First-principles data

HSE gives V_{O}^× (site 2 of 3) in CuB2SnO6 [P-1, No. 2] (30-site supercell) a calculated largest energy gap near the Fermi level of 1.016 eV, a calculated HOMO-LUMO gap of 0.355 eV, a net magnetic moment of the simulation cell (spin only) of 1 μ_B and a max. atomic spin moment m_s of 0.797 μ_B.

optPBE-vdW gives Zn_{Ag} (site 4 of 5) in Al4CuAg5 [Pm, No. 6] (1/20 substitution) (remark: doubtful: it includes the strain energy of another functional's geometry) a substitution energy E_sub of 0.2 eV.

LDA gives Ag substituting for Pd in HfPd [Cmcm] (1 in 12) an electronic DOS in a window of about ±0.4 eV centered on the Fermi energy of 0.774 states/eV per atom.

rVV10 gives Pt3TeSe5 [R3, No. 146] a lowest optical-branch frequency at the BZ center (negative for an imaginary mode) of 87.30 cm^-1.

r²SCAN gives K2RbCs3Sb2 [P3m1, No. 156] a calculated electronic band gap of 0.6 eV.

GGA-PBEsol gives Ge_{Sn}^× in SnSi3C2Ge2 [Fmm2, No. 42] (32-site supercell) an electronic DOS in a window of about ±0.4 eV centered on the Fermi energy of 0.248 states/eV per atom.

N12 gives Sr_{Cs} in Hg3Cs2I8 [P1, No. 1] (1/4 substitution) (remark: doubtful: it includes the strain energy of another functional's geometry) a substitution energy E_sub of -0.1 eV.

GGA-PBEsol gives AlZn4Pd5(110) [P4/mmm, No. 123] (slab thickness = 8.8 Å) an electron work function of 4.8 eV.

r²SCAN predicts that a neutral H interstitial in Ba2Au4GaGe3 [P-4m2] (30-atom cell) (remark: doubtful: the average over energy may be far from the value at the Fermi level itself, and can even change the other way) has an electronic DOS in a window of about ±0.4 eV centered on the Fermi energy of 0.422 states/eV per atom.

r²SCAN+rVV10 gives Mo_{Mn} in Ag3MnSe4 [I-42m, No. 121] (1/4 substitution) an electronic DOS in a window of about ±0.4 eV centered on the Fermi energy of 0.489 states/eV per atom, a spin polarisation in the vicinity of the Fermi level of 42.54 %, a net magnetic moment of the simulation cell (spin only) of 7.209 μ_B and a max. atomic spin moment m_s of 3.622 μ_B.

MACE-MPA-0 (machine-learned potential) gives the (110) surface of Cr5Al [P4/mmm] (4.1 Å film) a γ_surf of 2.3 J/m2.

HSE predicts that Ag4BaSb2(100) [P42/mnm, No. 136] (slab thickness = 12.7 Å) (remark: doubtful: it includes the strain energy of another functional's geometry) has a γ_surf of 0.6 J/m2.

r²SCAN gives RuIr2TaSi2 [I4mm, No. 107] an E_f of -0.7 eV atom⁻¹.

r²SCAN predicts that SnRh5(010) [C2/m, No. 12] (slab thickness = 5.8 Å) has a γ_surf of 2.1 J/m2.

HSE gives PtY2Te [R-3m, No. 166] a calculated electronic band gap of 0.0 eV.

PBEsol+SOC gives GaIrRuCr [F-43m, No. 216] (remark: not the ground state) an electronic DOS in a window of about ±0.2 eV centered on the Fermi energy of 0.430 states/eV per atom, a max. atomic spin moment m_s of 2.133 μ_B and a largest magnitude of the atomic orbital moment μ_L of 0.036 μ_B.

SOGGA gives Ti_{Sc} in AlZnCuSc [F-43m, No. 216] (1/8 substitution) an electronic DOS in a window of about ±0.4 eV centered on the Fermi energy of 0.323 states/eV per atom.

HSE gives Pb substituting for Al (site 1 of 2) in D022 TiAl3 [I4/mmm] (1 in 27) (remark: doubtful: it includes the strain energy of another functional's geometry) a substitution energy E_sub of 1.5 eV.

r²SCAN gives As_{P} in Fe2LaPN [Cmcm, No. 63] (1/6 substitution) an electronic DOS in a window of about ±0.4 eV centered on the Fermi energy of 0.696 states/eV per atom, a spin polarisation in the vicinity of the Fermi level of -28.93 % and a max. atomic spin moment m_s of 2.407 μ_B.

HSE gives Al2InAsSb2 [Imm2, No. 44] a calculated largest energy gap near the Fermi level of 1.541 eV and a calculated HOMO-LUMO gap of 1.541 eV.

r²SCAN+D3(BJ) gives SnVSe4 [P2/m, No. 10] (remark: doubtful: the cell and its end members may not have kept one structure) a mixing enthalpy with respect to P-3m1 SnSe2 and P-3m1 VSe2 of 75.19 meV/atom.

r²SCAN+D3(BJ) gives a neutral Ag interstitial in AgNCO [Cmcm] (32-atom cell) a calculated largest energy gap near the Fermi level of 1.820 eV and a calculated HOMO-LUMO gap of 0.000 eV. As measured, undoped AgNCO (Cmcm) has an optical gap of 4.0 eV (optical).

HSE gives Zn4Ag(101) [I4/mmm, No. 139] (slab thickness = 8.2 Å) a calculated electronic band gap of 0.0 eV.

DD-PBE0 predicts that V_{Zn}^× (site 1 of 4) in Zn4CdMg2O7 [R3m, No. 160] (42-site supercell) has a calculated largest energy gap near the Fermi level of 0.945 eV, a net magnetic moment of the simulation cell (spin only) of 2 μ_B and a max. atomic spin moment m_s of 0.661 μ_B.